Calculated properties

| crystal | space group | case | theory | remark | result | expt. |
|---|---|---|---|---|---|---|
| HfRe2Si | Fm-3m | - | DFT (r2SCAN) | - | width of the energy window where the principal components of Re ε differ in sign 0.00 eV; chroma C* 17; lightness index L* 63; a* (+ red, − green) 5; colour coordinate b* -16; minimum plasma energy over polarizations 6.10 eV | - |
| Cs3Sn2F7 | Fmm2 | - | DFT (r2SCAN) | - | magnetic moment per atom 0.00 Bohr magnetons per atom | - |
| ScRuAs | P-62m | - | DFT (r2SCAN) | - | mass density 7.57 g cm⁻³; energy above the convex hull of competing phases -1 meV atom⁻¹; crystal binding energy relative to isolated atoms 5.46 eV per atom; density of states at the Fermi level 0.31 per eV per atom | - |
| Zr2Se3S3 | Pm | - | r²SCAN+rVV10 | - | lowest optical phonon frequency 71 cm⁻¹; maximum zone-center phonon frequency with LO-TO splitting 530 cm⁻¹ | - |
| half-Heusler ZrNiGe | F-43m | temperature: 300 | DFT (r2SCAN) | - | fractional four-phonon contribution to the inverse lifetime of heat-carrying phonons at room temperature from Boltzmann transport theory at the r2SCAN level 5 %; thermal-conductivity-weighted median phonon mean free path at room temperature from r2SCAN BTE calculations 46.3 nm; r2SCAN isotope effect P = (κ_pure − κ_nat)/κ_nat on the lattice thermal conductivity at room temperature 18.7 % | - |
| LaSeF | P6_3/mmc | - | DD-r²SCANH with spin-orbit coupling | - | DD-r2SCANH minimum direct gap minus fundamental gap 0.00 eV | - |
| YRu2B2 | Fddd | - | PBEsol, quasi-harmonic to first order | - | αL (directional mean, 300 K, PBEsol) 4.9 ppm/K; DFT-PBEsol average linear TEC in the range 300–1000 K 6.0 ppm/K; GGA-PBEsol mean Grüneisen coefficient at room temperature 1.17; PBEsol thermal pressure coefficient at room temperature 2.79 MPa/K | - |
| InSe | R3m | - | HSE06+D3 | - | calculated minimum direct band gap 1.13 eV; mass density 5.72 g cm⁻³; energy above the convex hull of competing phases 7 meV atom⁻¹ | smallest direct gap 1.35 eV (rhombohedral), density 5.53 g/cm³ (rhombohedral) |
| LaTcGe | P4/nmm | - | DFT (r2SCAN) | - | magnetic moment per atom 0.00 Bohr magnetons per atom | - |
| CsCu4S3 | P4/mmm | - | r²SCAN+rVV10 | - | E_form -0.54 eV per atom | - |
| RbScTe2 | R-3m | - | strained cells' levels (r²SCAN, without spin-orbit coupling) | - | conduction-band deformation potential 1.9 eV | - |
| Li2BeSiO4 | I-4 | - | DFT (r2SCAN) | without LO-TO splitting | highest phonon wavenumber at q = 0 (without LO–TO splitting) 904 cm⁻¹ | - |
| NiCuZn | P4mm | - | DFT-PBEsol | - | e-ph-limited resistivity at room temperature, minimised over current direction 3.08 μΩ cm; electrical resistivity anisotropy ratio (max/min) 1.57; electron-phonon resistivity at 77 K in the Ziman approximation 0.60 μΩ cm; temperature coefficient of the phonon-limited resistivity at room temperature 0.36 % per K; Drude transport lifetime τtr at room temperature 31.2 fs; PBEsol plasma energy 6.22 eV | - |
| PbGaI5 | P4/n | - | DFT (r2SCAN) | - | minimum directional electron effective mass 0.20 m_e; heaviest principal electron mass 4.40 m_e; electron DOS mass 2.50 m_e; interband spacing to the next-higher band at the electron band edge 0.22 eV; minimum interband spacing to the next-higher band over near-edge electron states 0.00 eV; smallest principal effective mass of holes 0.24 m_e | - |
| Sr(IO3)2 | P2_1 | - | G0W0 with spin-orbit coupling | - | calculated band-gap energy 5.77 eV | - |
| PbUO4 | R-3m | - | the Bethe-Salpeter equation (on r²SCAN's bands) | - | S1 exciton binding energy (BSE) 0.341 eV; total oscillator strength of the lowest bright exciton 0.27 per nm³; ΔEST 20.9 meV | - |
| K2Ga2Al3F13 | C2/m | - | r²SCAN+rVV10 | - | mass density 3.18 g cm⁻³; energy above the convex hull of competing phases 101 meV atom⁻¹; crystal binding energy relative to isolated atoms 4.82 eV per atom | - |
| TaSiP | P4/nmm | - | DFT (r2SCAN) | - | magnetic moment per atom 0.00 Bohr magnetons per atom | - |
| Mg2Pd2In | P4/mbm | - | DFT (r2SCAN) | - | average volume per atom 17.9 Å^3/atom | - |
| Hf2AuC | P6_3/mmc | - | phonons alone in PBEsol, at 300 K | - | electron MFP at room temperature 3.3 nm | - |
| Rb2InCrI6 | P-1 | - | DFT (r2SCAN) | - | average volume per atom 41.6 Å^3/atom | - |
| Cu2NiSiO5 | C2/m | - | r²SCAN+U | - | electron DOS mass 1.63 m_e; minimum interband spacing to the next-higher band over near-edge electron states 0.40 eV; minimum directional electron effective mass 2.14 m_e; heaviest principal electron mass 2.52 m_e; interband spacing to the next-higher band at the electron band edge 0.61 eV; m*_DOS,h 1.70 m_e | - |
| Mg2ZnTe | Fm-3m | - | r²SCAN+rVV10 | - | calculated band-gap energy 0.00 eV | - |
| Ca2Ni(CN2)N | Pmmm | - | r²SCAN+rVV10 | - | mass density 3.33 g cm⁻³; crystal binding energy relative to isolated atoms 5.33 eV per atom; density of states at the Fermi level 0.19 per eV per atom | - |
| BaMg2Si2 | I4/mmm | - | DFT-PBEsol | - | intrinsic resistivity at 300 K 43.9 μΩ cm | - |
| RbHTeO3 | P1 | - | DFT-PBEsol | - | average volume per atom 18.4 Å^3/atom | - |
| TlBiS2 | Fd-3m | - | DFT (r2SCAN) | - | mass density 7.34 g cm⁻³; crystal binding energy relative to isolated atoms 3.04 eV per atom | - |
| Mg2PdPt | I4/mmm | - | DFT-PBEsol | - | mass density 9.44 g cm⁻³; density of states at the Fermi level 0.22 per eV per atom | - |
| LaRhH3 | P2_1/m | - | DFT (r2SCAN) | - | mass density 6.87 g cm⁻³; energy above the convex hull of competing phases -24 meV atom⁻¹; crystal binding energy relative to isolated atoms 3.93 eV per atom | - |
| LaPO4 | P6222 | - | hybrid DFT (HSE06) | - | calculated minimum direct band gap 7.04 eV | LaPO4 (P21/c): optical gap 8.0 eV (host exciton creation energy near 10 K) |
| NaLiWO4 | Cmcm | - | DFT (r2SCAN) | - | E_form -2.30 eV per atom | - |
| Y2Zr2TcH6 | I4/mmm | - | anisotropic Eliashberg theory in r²SCAN | - | anisotropic Migdal–Eliashberg critical temperature Tc calculated with r²SCAN 0.0 K | - |